Simulation summary

AuPt3 (I4/mmm) by DFT-r2SCAN => ρλ perpendicular to the c-axis 6.743 10⁻¹⁶ Ω m², ρ0 × λ (∥ c) 7.039 10⁻¹⁶ Ω m²
Cd2GeSiAs2P2 (C2) by PBE0 (remark: doubtful: it includes the strain energy of another functional's geometry) => enthalpy of mixing ΔH_mix from the I-4 end members Cd2GeSiP4 and Cd2GeSiAs4 6.301 meV/atom
Y2CoPtB (P4/mmm), +1.5% biaxial strain in the (110) plane by DFT-HSE06 => calculated Eg 0.00 eV
TiNiSb (P4/nmm) by DFT (LDA) => near-Fermi-level density of states (DOS, window half-width ≈ 0.2 eV) 0.687 states/eV per atom
ReNb2S2Se4 (P3m1) by r²SCAN+rVV10 => volume 20.7 A^3/atom
3R-WSe2 by B1WC => calculated Eg 1.71 eV; vs expt.: WSe2 (P63/mmc): band gap 1.2 eV (indirect)
Au5SiSb (P4/mmm) by DFT-PBEsol => c33 179.4 GPa, c44 30.93 GPa, Poisson's ratio (Voigt–Reuss–Hill average) 0.402, polycrystalline P-wave velocity 3.435 km s⁻¹, transverse sound velocity vt of the polycrystalline aggregate 1.392 km s⁻¹, θD from the mean sound velocity 178.0 K
ordered Ga0.5Al0.5N (P3m1), on the lattice of InAlN2 by DFT-PBEsol => calculated lowest direct band-gap energy E_dir 1.650 eV
ZnAlPS (R3m), +2% biaxial strain in the (10-10) plane by DFT-PBEsol => calculated lowest direct band-gap energy E_dir 1.727 eV
SrSnN2 (I-42d) by DFT-r2SCAN => me* 0.25 m₀
Ti2Ru2NiCuAl2 (P-4m2) by SevenNet-l3i5 (machine-learned potential) (remark: without LO-TO splitting) => highest phonon wavenumber at q = 0 (without LO–TO splitting) 307 cm⁻¹
ordered MgS0.5Se0.5 (P-4m2), +1.5% biaxial strain in the (100) plane by M05 => calculated Eg 5.12 eV
Fe3NiB2 (Fmm2) by SevenNet-l3i5 (machine-learned potential) (remark: without LO-TO splitting) => highest phonon wavenumber at q = 0 (without LO–TO splitting) 480 cm⁻¹
Cu6SnWSeS7 (R3m) by PET-MAD-S 1.6 (machine-learned potential) => polycrystalline shear modulus in the Voigt-Reuss-Hill approximation 23.25 GPa, modulus of elasticity (Hill average) 61.55 GPa, frequency of the highest optical mode at Γ in the computed cell 433.1 cm⁻¹, enthalpy of mixing ΔH_mix from the F-43m end members Cu6SnWSe8 and Cu6SnWS8 1.331 meV/atom, Poisson's ratio (Voigt–Reuss–Hill average) 0.324, polycrystalline P-wave velocity 4.192 km s⁻¹
Ir4As4Te3Se (R3) by TPSS (remark: doubtful: it includes the strain energy of another functional's geometry) => formation energy per atom -0.39 eV per atom
Re2CoZn (P4mm) by PBEsol+DMFT => largest paramagnetic-state d-shell local moment at long times 0.630 Bohr magnetons, largest instantaneous d-shell moment m_inst 1.522 Bohr magnetons, mass enhancement factor 1.839
LaYMn2Rh2P4 (C222) by MACE-MPA-0 (machine-learned potential) (remark: without LO-TO splitting) => highest phonon wavenumber at q = 0 (without LO–TO splitting) 330 cm⁻¹
Sr2Fe2OS2Cl2 (I4/mmm), +2% uniaxial strain along [001] by DFT-r2SCAN => volume 19.6 A^3/atom
FrYSe2 (R-3m), -0.8% uniaxial strain along [11-20] by DFT-PBEsol => calculated lowest direct band-gap energy E_dir 2.018 eV
ordered In0.25Ga0.75As (Pmm2), -0.5% biaxial strain in the (010) plane by vdW-DF3-opt2 => strain-induced change in total energy 0.505 meV/atom, mean in-plane normal stress in the tension-positive convention -0.658 GPa
L12 VPd3, +1.5% uniaxial strain along [111] by DFT-r2SCAN (remark: not the ground state) => minimum optical phonon frequency ω_min at the Γ point (imaginary modes negative) 125.3 cm⁻¹
zinc-blende GaN (F-43m), +2% biaxial strain in the (110) plane by GFN1-xTB (tight binding) => volume 13.3 A^3/atom; vs expt.: unstrained GaN (P63mc): volume 11.52 Å³/atom (diffraction)
Bi2Cl2I3Br (P1) by HLE16 => calculated lowest direct band-gap energy E_dir 2.973 eV
CaAuNiGe2 (I-4m2) by PBEsol+DMFT => largest paramagnetic-state d-shell local moment at long times 0.112 Bohr magnetons, largest instantaneous d-shell moment m_inst 0.977 Bohr magnetons, mass enhancement factor 1.235